First-principles data

ilmenite-type silver antimonate / Kwant, on bands from HSE06 with spin-orbit coupling / forward peak current density of the tunnel junction -3.1 log₁₀ of A/cm² / zero-bias tunnelling resistance-area product R0A 1.16 log₁₀ of Ω cm² / tunnelling current at a reverse bias of 0.3 V 1 log₁₀ of A/cm²
Be1 O3 Sr2 (space group Cmce, #64) / r²SCAN / bulk modulus B0 107 GPa
lead borophosphate (space group P3_121, #152), (10-10) face / r²SCAN / surface formation energy 0.46 J m⁻²
Ge3 Nb2 Ti3 (space group P6_3/mcm, #193) / r²SCAN / volume per atom 16.8 A^3/atom
α-samarium metaborate, gap: HSE06, wavelength: 589, thickness: 500 / r2SCAN with independent particles and HSE06's gap, at long wavelengths / long-wavelength refractive index (IPA) 1.731 / long-wavelength birefringence in the independent-particle approximation 0.066
InSe2 (space group C2/m) / r2SCAN+rVV10 / bulk modulus B0 34 GPa
Os1 Pb1 Sc2 (space group Fm-3m, #225) / r²SCAN / second-largest principal plasma energy ħω_p as a fraction of the largest 1 / fraction of incident solar radiation absorbed by a flat surface 46 % / visible light transmission (VLT) at 10 nm film thickness 23 % / plasmonic quality factor −ε1/ε2 at 633 nm 0.00 / reflectivity at 633 nm 42 % / polarised reflectance contrast ΔR at 633 nm 0 points
Cu2 In1 S3 (space group Fdd2, #43) / Boltzmann equation in r2SCAN (remark: without scattering by electrons; metallic, and in good metals electrons carry most of the heat; the lattice part leaves out scattering by electrons, so may be too high) / lattice thermal conductivity (κxx + κyy + κzz)/3 at 300 K in r2SCAN 10.77 W/m·K
ScZrN2 (space group R-3m) / r2SCAN, with independent particles / optical constant k of the film at 365 nm 0.55 / optical constant n of the film at a wavelength of 365 nm 2.27
scheelite SrWO4 (space group I41/a) / r²SCAN / a-axis lattice thermal conductivity at 300 K (r2SCAN, phonon BTE) 3.16 W/m·K / lattice thermal conductivity along the b axis at 300 K (BTE, r2SCAN) 3.16 W/m·K / c-axis κ_lat at 300 K from first-principles Boltzmann transport (r²SCAN) 3.01 W/m·K / Λ at κ_cum/κL = 0.5 (r2SCAN phonon BTE, 300 K) 19.2 nm / isotopically pure average lattice thermal conductivity at 300 K (r2SCAN, BTE) 3.13 W/m·K / 4-phonon to total scattering rate ratio for heat-carrying modes (phonon BTE, r2SCAN, 300 K) 6.1 %; vs observed: thermal conductivity = 3.133 W/(m K) (in the basal plane, 303.15 K, laser flash diffusivity with DSC specific heat), thermal conductivity = 2.948 W/(m K) (scheelite, along c)
C5 Hf2 In4 (space group R-3m, #166) / r²SCAN / theoretical density 8.76 g/cm³ / decomposition energy (negative if stable) 710 meV/atom / atomisation energy per atom 5.18 eV/atom / Fermi-level density of states 0.14 per eV per atom
rocksalt yttrium antimonide (space group Fm-3m, #225) / the Boltzmann equation for a metal (r2SCAN, scaled by Ziman's formula, with PBEsol's spin-orbit correction) / Ziman resistivity ρe-ph at T = 77 K (r²SCAN plus SOC correction, if any) 4.19 micro-ohm cm
Ga1 V8 (space group I4/mmm, #139) / r²SCAN / net spin moment 0.00 Bohr magnetons per atom
Ba1 Ge1 O6 Te1 (space group P312, #149) / r²SCAN / formation enthalpy -1.96 eV/atom
lanthanum silver oxysulfide (space group P4/nmm, #129), temperature: 900, bands: hse06, carriers: holes, doping: 19 / AMSET without the carriers' screening of phonons (r2SCAN's bands fitted to HSE06's, without spin-orbit coupling) / Seebeck coefficient calculated with AMSET at 900 K and a hole concentration of 10¹⁹ cm⁻³ 498 μV/K / p-type PF_max (AMSET, 900 K) 4.4 μW/(cm K²) / AMSET best-axis power factor S²σ at optimal hole doping at 900 K 6.0 μW/(cm K²) / AMSET peak σS² along the most favorable axis divided by σS² along the least favorable axis at equal p-type doping and 900 K 4.5 / dimensionless figure of merit at 900 K, optimized over hole concentration, for an assumed phonon thermal conductivity 0.32
Bi3 Te1 Y4 (space group I4/mmm, #139) / r2SCAN, from the optical spectrum / free-carrier plasma energy 3.34 eV
Au4 Pd2 Y1 (space group I4/mmm, #139) / r²SCAN / shear modulus 35 GPa / Young's modulus E 97 GPa
H2 Li2 Pd1 (space group I4/mmm, #139) / r2SCAN+rVV10 / shear modulus 34 GPa / Young's modulus E 84 GPa
Bi1 La3 O6 (space group C2/m, #12) / r²SCAN / volume per atom 16.4 A^3/atom
As2 Er1 Ni4 (space group P4_2/mnm, #136), (201) face, NM calculation / r²SCAN / surface formation energy 1.53 J m⁻²
scheelite-type hafnium germanate / G0W0@r2SCAN / theoretical minimum direct gap minus fundamental gap from G0W0, excluding exciton binding 0.13 eV
Ni1 Y2 Zn1 (space group Amm2, #38) / r²SCAN / net spin moment 0.00 Bohr magnetons per atom
Bi1 Sc1 Se2 (space group R-3m, #166), (01-18) face / r2SCAN+rVV10 (remark: perhaps lowered by a distortion) / surface formation energy 0.43 J m⁻²
CdSiP2 (space group I-42d), (101) surface / r²SCAN (remark: perhaps lowered by a distortion) / surface formation energy 0.98 J m⁻²
Cs1 Ge1 Se4 Sm1 (space group P2_12_12_1, #19) / r2SCAN+rVV10 / shear modulus 12 GPa / Young's modulus E 30 GPa
Ruddlesden-Popper Sr3Fe2O6 / r²SCAN / maximum zone-center phonon frequency without the nonanalytic correction 640 1/cm / relative contribution of the strongest band to the total infrared intensity 46 % / IR intensity of the strongest mode 4049 km/mol per formula unit / volume-normalised total infrared band strength 58.66 km/mol per Å³ / wavenumber of the most intense infrared absorption band 293 1/cm
Pr2NiZrO6 (space group P21/c) / r2SCAN+U / formation enthalpy -3.25 eV/atom
In7 Te10 (space group R32, #155), (11-20) face / r²SCAN / surface formation energy 0.19 J m⁻²
rutile GeO2 (space group P42/mnm) / r2SCAN, averaged at 300 K, over all directions / ⟨mh*⟩ 1.39 m0
GaCrF6 (space group R-3) / r2SCAN+U / volume per atom 11.6 A^3/atom
Ca10 In1 Nb5 O24 (space group P-1, #2) / G0W0 with spin-orbit coupling / theoretical bandgap energy 5.29 eV
As2 Fe1 S4 (space group Pnma, #62) / HSE06 / theoretical direct band gap 1.48 eV / theoretical band gap with SOC 1.48 eV